Sc2Zn intermetallic (Cmcm, no. 63) by HSE06 (remark: without LO-TO splitting) → top zone-centre optical mode 270 cm⁻¹
magnesium zinc mercury oxide MgZn4HgO6 (C2, no. 5) by LDA (remark: doubtful: the cell and its end members may not have kept one structure) → ΔH_mix relative to Mg5HgO6 (C2/m) and Zn5HgO6 (C2/m) -1.784 meV/atom
MgHgZn2S4 (I-42m) by AK13 → harmonic average of the effective mass of holes over crystal directions 0.679 m_0
3R-copper indium oxide by PET-OMat-S (machine-learned potential) → atomic volume 14.2 A^3/atom; vs experimental value: volume 13.60 Å³/atom (diffraction)
Zn2Si (Fm-3m) by LDA → C44 31.01 GPa, Poisson's ratio ν_H in the Hill approximation 0.379, longitudinal sound speed in the polycrystalline material 4.690 km/s, S-wave velocity of the polycrystalline material 2.072 km/s, θ_D from elastic constants 277.4 K
orthorhombic-II hafnium oxide, [010] axis strained uniaxially by -3% by HSE06 → calculated band gap 4.60 eV; vs experimental value: unstrained HfO2 (phase not stated): band gap 5.68 eV (approximate value)
Ba2SrNSb (P4/mmm, no. 123) by AM05 → minimum optical phonon frequency ω_min at the Γ point (imaginary modes negative) -71.41 cm⁻¹
orthorhombic cadmium stannate, biaxially strained by +2.4% in the (100) plane, cell otherwise fixed by PBEsol → minimum optical phonon frequency ω_min at the Γ point (imaginary modes negative) 63.12 cm⁻¹